Task: estimate the r²SCAN+rVV10 result for Ge4Te5 (P-3m1).
Answer: mean atomic volume 28 Å^3/atom

Q: What does DFT-r2SCAN give for AsCa3LiMg3Na2Sb2Te3 (P31m)?
A: The mean atomic volume is 28 Å^3/atom.

Task: estimate the DFT-HSE06 result for AlBS3 (Cc).
Answer: calculated bandgap energy 3.5 eV

Q: What does strained cells' stresses (r²SCAN+rVV10) give for Au2PdSe6Si2 (Pbam) (temperature: 900, bands: hse06, carriers: holes, doping: 19)?
A: The P-wave modulus M as provided to AMSET is 36 GPa.

Q: What does r²SCAN+rVV10 give for As2Be11P6Sr(001) surface (I-4m2)?
A: The surface energy γ is 0.9 J m-2.

Q: What does r²SCAN+rVV10 give for monoclinic sodium azide?
A: The compression modulus is 30 GPa.
In the lab, NaN3 (C2/m) shows a bulk modulus of 17.56 GPa (equation of state).

Task: estimate the DFT-HSE06 result for wurtz-stannite CdGeLi2O4.
Answer: calculated smallest valence-to-conduction band separation at the same k-point 4.36 eV, ρ 4.67 g/cm^3 and ΔE vs. competing phases -41 meV atom⁻¹

Task: estimate the strained cells' levels (r²SCAN, without spin-orbit coupling) result for CuOTl (I-4m2) (temperature: 900, bands: hse06, carriers: electrons, doping: 19).
Answer: deformation potential Ξ of the conduction band 0.8 eV

Q: What does HSE06, on the structure from r²SCAN+U, of the electrons alone, at long wavelengths give for CrO6Sr2V (Fm-3m)?
A: The linear birefringence is 0.000 and the refraction index is 2.479.

Task: estimate the DFT-r2SCAN result for the (001) surface of Fe3Ni2Cu3 (P4/mmm).
Answer: surface energy γ 1.8 J m-2

Q: What does r²SCAN+rVV10 give for HfO8Ti3(100) surface (P-4m2)?
A: The surface energy γ is 1.0 J m-2.

Q: What does Boltzmann equation in PET-MAD, on a structure that the potential relaxed and DFT didn't give for magnesium sulfide (F-43m) (temperature: 300, grain: 20)?
A: The relative coherence contribution to the lattice thermal conductivity at 300 K (BTE, machine-learned potential) is 0.76 %, the four-phonon scattering rate normalized to the total rate for heat-carrying phonons at 300 K (BTE with MLP force constants) is 12.1 %, the phonon MFP at 50% of cumulative κ_L at 300 K from the Boltzmann transport equation with an MLIP is 68.3 nm, the phonon thermal conductivity along a at 300 K from the BTE with MLIP force constants is 47.08 W/m·K, the lattice contribution to the thermal conductivity along b at 300 K (Boltzmann transport, ML interatomic potential) is 47.08 W/m·K and the lattice thermal conductivity κ_L in the c direction at 300 K from the phonon BTE with a machine learning interatomic potential is 47.08 W/m·K.

Q: What does phonons at Γ and the response to a field (r²SCAN) give for ScSbTe3 (Fddd) (temperature: 600, bands: hse06, carriers: holes, doping: 19)?
A: The ε_static as supplied to AMSET is 37.5 and the polar phonon effective energy ħω_eff is 20 meV.

Q: What does r²SCAN+rVV10 give for Al2CuNaTe4 (Pc)?
A: The net magnetic moment μ is 0.0 μ_B/atom.

Q: What does DFT-r2SCAN give for B6C6Na5 (P-31m)?
A: The mean atomic volume is 10 Å^3/atom.

Q: What does DFT-r2SCAN give for NbSi (Cmcm)?
A: The minimum eigenvalue of the electron-phonon resistivity tensor ρ_e-ph at 300 K is 24.48 uOhm cm.

Task: estimate the DFT-PBEsol result for La2Si2N4S (P21).
Answer: net magnetic moment μ 0.0 μ_B/atom

Q: What does MPB, on r²SCAN+rVV10 with the gap of HSE06 give for MgBe7Te8 (P213)?
A: The shortest wavelength with anomalous dispersion in a waveguide is 633 nm.

Q: What does DFT-PBEsol give for Nb3OTi (P4/nmm)?
A: The net magnetic moment μ is 0.0 μ_B/atom.

Task: estimate the Boltzmann equation in r²SCAN+rVV10 result for BHS (P63mc) (temperature: 300, grain: 20).
Answer: isotropic average of the lattice thermal conductivity tensor at 300 K (Boltzmann transport, r2SCAN meta-GGA) 66.97 W/m·K, lattice thermal conductivity along the least conductive direction at 300 K (BTE, r2SCAN) 2.23 W/m·K, ratio of κ_L in the most conductive direction to that in the least conductive at 300 K (Boltzmann transport, r²SCAN) 44.64, mean fractional phonon linewidth at T = 300 K from r²SCAN Boltzmann transport calculations 0.77 %, relative coherence contribution to the lattice thermal conductivity at 300 K (BTE, r2SCAN) 0.16 % and average κ_lat (r2SCAN+vdW, 300 K, grain size 20 nm) 13.8 W/m·K

Task: estimate the DFT-r2SCAN result for Cd2STe(110) surface (I-42d).
Answer: VBM depth below vacuum 5.8 eV

Q: What does derived from AMSET without the carriers' screening of phonons (r²SCAN's bands fitted to HSE06's, with spin-orbit coupling), and from the phonons' Boltzmann equation (r²SCAN) give for CdSb2Zn (Pca21) (temperature: 300)?
A: The peak p-type ZT at 600 K with the lattice thermal conductivity scaled from 300 K is 1.26.

Task: estimate the DFT-r2SCAN result for BeSiZr (P63/mmc) (spin-orbit: if heavy).
Answer: phonon-limited resistivity at 300 K along the most conductive direction (r2SCAN, with any spin-orbit correction) 14.10 uOhm cm, ratio of worst-direction to best-direction resistivity in r2SCAN, after any SOC correction 1.06, ρ_ph(77 K) from Ziman's formula (r2SCAN, with any SOC correction) 1.23 uOhm cm, r2SCAN phonon-limited temperature coefficient of resistivity α at 300 K with any correction for spin-orbit coupling 0.437 % per K, Drude scattering time τ at 300 K 48.9 fs and plasma energy ħω_p (r2SCAN) 2.61 eV

Q: What does DFT-r2SCAN give for As2Cs2Ga2O9 (P-1)?
A: The E_form is -1.8 eV per atom.